VFe3Se4 [P-43m] was studied in mBEEF (remark: doubtful), where its density of states within about 0.2 eV of the Fermi level equals 0.338 states/eV per atom, its spin polarisation near the Fermi level equals -100 % and its largest spin moment on one atom equals 3.298 μB.

Ta2CrIr [P4/mmm] (biaxial ε∥ = -3.6%, (001) plane) was studied in LDA, where its density of states within about 0.2 eV of the Fermi level equals 0.646 states/eV per atom, its mean Fermi velocity equals 3.697 10⁵ m/s, its energy relative to the unstrained cell equals 31.15 meV/atom and its mean in-plane stress, positive in tension equals -10.27 GPa.

Within HSEsol, Ta2Cr3Mn [R-3m] (with the lattice vectors of Ta2V3Mn) is found to have a density of states within about 0.2 eV of the Fermi level of 0.923 states/eV per atom.

VNb2Rh3 [P4/mmm] was studied in r2SCAN+rVV10, where its density of states within about 0.2 eV of the Fermi level equals 0.908 states/eV per atom.

Hf2VNbN4 [P3m1] was studied in rev-vdW-DF2, where its density of states within about 0.2 eV of the Fermi level equals 0.371 states/eV per atom.

Within HSE06, Nb2Cr3Mo [R-3m] is found to have a density of states within about 0.2 eV of the Fermi level of 0.576 states/eV per atom.

TlIrTe2 [P-3m1] (with the lattice vectors of KIrTe2) was studied in r2SCAN, where its density of states within about 0.2 eV of the Fermi level equals 0.193 states/eV per atom and its mean Fermi velocity equals 4.023 10⁵ m/s.

Ti2Zn [P-62m] was studied in optPBE-vdW, where its density of states within about 0.2 eV of the Fermi level equals 1.459 states/eV per atom.

Within LDA, Ag2Pd2SnSb [P4mm] is found to have a density of states within about 0.2 eV of the Fermi level of 0.346 states/eV per atom.

Cu2NbAs2 [P-3m1] was studied in SG4, where its density of states within about 0.2 eV of the Fermi level equals 0.632 states/eV per atom.

LaZr3N4 [Pm-3m] was studied in r2SCAN, where its density of states within about 0.2 eV of the Fermi level equals 0.328 states/eV per atom.

Within HSE06, PdAuAgIn [P42/mmc] (remark: doubtful: the k-mesh, or the interpolation on it, may be too coarse) is found to have a density of states within about 0.2 eV of the Fermi level of 0.402 states/eV per atom.

HfCo3Zn2 [P4/mmm] was studied in HSEsol (remark: doubtful: the cell isn't fully relaxed), where its density of states within about 0.2 eV of the Fermi level equals 0.261 states/eV per atom, its spin polarisation near the Fermi level equals 18.53 % and its largest spin moment on one atom equals 2.013 μB.

NiSi2 [Fm-3m] (+2.4% biaxial strain in the (111) plane) was studied in GAM, where its density of states within about 0.2 eV of the Fermi level equals 0.313 states/eV per atom, its mean Fermi velocity equals 6.561 10⁵ m/s, its Drude plasma energy (mean over directions) equals 5.596 eV, its Drude plasma energy (in the basal plane) equals 5.692 eV, its Drude plasma energy (along c) equals 5.397 eV and its resistivity times mean free path, ρλ (mean over directions) equals 12.21 10⁻¹⁶ Ω m². Experimentally, unstrained NiSi2 (Fm-3m) has a plasma energy of 4.6 eV (Drude fit to optical constants). Experimentally, unstrained NiSi2 (Fm-3m) has a plasma energy of 4.6 eV.

Ba3Sr [Pmm2] was studied in LDA, where its density of states within about 0.2 eV of the Fermi level equals 1.484 states/eV per atom and its mean Fermi velocity equals 2.267 10⁵ m/s.

Cu2HgGeS2Te2 [Fmm2] was studied in PBEsol, where its density of states within about 0.2 eV of the Fermi level equals 0.117 states/eV per atom, its shear modulus (Hill average) equals 21.79 GPa, its Young's modulus (Hill average) equals 58.57 GPa, its Poisson's ratio (Hill average) equals 0.344, its longitudinal speed of sound in a polycrystal equals 3.799 km/s and its transverse speed of sound in a polycrystal equals 1.853 km/s.

Mo7Ir [Pm-3] (with the lattice vectors of Ta7Ir) was studied in LDA (remark: doubtful), where its density of states within about 0.2 eV of the Fermi level equals 0.836 states/eV per atom.

Within PBEsol, SrFe2PAs [I4mm] is found to have a density of states within about 0.2 eV of the Fermi level of 0.542 states/eV per atom, a shear modulus (Hill average) of 55.36 GPa, a Young's modulus (Hill average) of 138.0 GPa, an elastic constant C11 of 213.4 GPa, an elastic constant C12 of 68.37 GPa and an elastic constant C13 of 66.96 GPa.

Within TPSS, Ti2Cr [Cmcm] (+2.4% [010] uniaxial strain) is found to have a density of states within about 0.2 eV of the Fermi level of 1.490 states/eV per atom.

Within HSE06, ZnBiP [I2_12_12_1] is found to have a density of states within about 0.2 eV of the Fermi level of 0.015 states/eV per atom, a shear modulus (Hill average) of 29.08 GPa, a Young's modulus (Hill average) of 71.06 GPa, a Poisson's ratio (Hill average) of 0.222, a longitudinal speed of sound in a polycrystal of 3.386 km/s and a transverse speed of sound in a polycrystal of 2.025 km/s.

TiIrRhAl6 [P4mm] was studied in SCAN, where its density of states within about 0.2 eV of the Fermi level equals 0.531 states/eV per atom.

Hf3SSe2Te3 [P3m1] (biaxial ε∥ = -4.5%, (0001) plane) was studied in rev-vdW-DF2, where its density of states within about 0.2 eV of the Fermi level equals 0.271 states/eV per atom.

Within r2SCAN+D3(BJ), MgCu2Ga [P4/mmm] is found to have a density of states within about 0.2 eV of the Fermi level of 0.235 states/eV per atom and a mean Fermi velocity of 11.32 10⁵ m/s.

Within r2SCAN, BaCu2Al [P6_3/mmc] is found to have a density of states within about 0.2 eV of the Fermi level of 0.511 states/eV per atom.

Co2Zn2Ge [P-3m1] was studied in SCAN, where its density of states within about 0.2 eV of the Fermi level equals 0.558 states/eV per atom.

Within SCAN+rVV10, MoPt3 [I4/mmm] is found to have a density of states within about 0.2 eV of the Fermi level of 0.678 states/eV per atom and a mean Fermi velocity of 4.837 10⁵ m/s.

Within r2SCAN+rVV10, Ge2SSe2Te [P3m1] is found to have a density of states within about 0.2 eV of the Fermi level of 0.322 states/eV per atom.

MgTiAu2 [P6_3/mmc] was studied in PBEsol+SOC, where its density of states within about 0.2 eV of the Fermi level equals 0.596 states/eV per atom.

Pb3GeSn2 [P3m1] was studied in LAK, where its density of states within about 0.2 eV of the Fermi level equals 0.167 states/eV per atom.

ZnScSe2 [P4/mmm] was studied in HSE06, where its density of states within about 0.2 eV of the Fermi level equals 0.330 states/eV per atom and its mean Fermi velocity equals 7.755 10⁵ m/s.

Within r2SCAN+SOC, LaRu2GeAs [I4mm] is found to have a density of states within about 0.2 eV of the Fermi level of 0.427 states/eV per atom.

ScY3Ag2 [P4/mmm] was studied in HSE06, where its density of states within about 0.2 eV of the Fermi level equals 0.778 states/eV per atom.